First-principles data

With TPSSh, we obtain for TlNaAg2Se2 [P-3m1] (constrained to the KNaAg2Se2 lattice) a theoretical band gap of 0.49 eV.

With B1WC, we obtain for Ag2ZnSiS4 [Pmn21] (+2% biaxial strain parallel to (001)) a theoretical band gap of 2.40 eV. As measured, unstrained Ag2ZnSiS4 (Pc) has an optical gap of 3.28 eV (at an unstated temperature, by diffuse reflectance spectroscopy).

Calculations on TaFeAuAl [F-43m] with mBEEF (remark: not the ground state) yield a theoretical band gap of 0.00 eV.

With HSE06, we obtain for SnCl2 [P212121] (on the lattice of GeCl2) a theoretical band gap of 3.28 eV. As measured, unstrained SnCl2 (Pnma) has a band gap of 3.9 eV.

With DD-RSH-CAM, we obtain for MgCd2HgS4 [Pm] (+2.4% uniaxial strain along [001], other dimensions held) a theoretical band gap of 2.59 eV.

Calculations on half-Heusler HfPtGe (uniaxially strained by +3.6% along [001]) with DD-PBE0 yield a theoretical band gap of 1.27 eV.

Calculations on NbMoN [Pmn21] with HSE06 yield a theoretical band gap of 0.00 eV.

With LDA, we obtain for KNaTeBr6 [P312] a theoretical band gap of 2.56 eV.

Calculations on HgS [Pmmn] (constrained to the HgSe lattice) with PBEsol0 yield a theoretical band gap of 1.43 eV. As measured, unstrained HgS (P3121) has a band gap of 2.0 eV (red form).

With HISS, we obtain for SrNi2Ga3 [P6/mmm] a theoretical band gap of 0.00 eV.

With HISS, we obtain for YPd2In [Fm-3m] a theoretical band gap of 0.00 eV.

With HSEsol, we obtain for M-type LuTaO4 [C2/c] a theoretical band gap of 5.55 eV.

Calculations on rocksalt BaO (uniaxially strained by +2.4% along [001]) with HLE17 yield a theoretical band gap of 3.17 eV. When unstrained BaO (rocksalt, Fm-3m) is measured, the band gap is 4.0 eV.

With HSE06, we obtain for γ-WO3 (remark: doubtful) a theoretical band gap of 2.88 eV. When it is measured, the band gap is 2.7 eV.

Calculations on CdZn3S3Te [P3m1] (-1.5% uniaxial strain along [1-100]) with DD-r²SCANH yield a theoretical band gap of 1.46 eV.

Calculations on C2F4 [P21/c] (under 4 GPa) with DSH yield a theoretical band gap of 9.92 eV.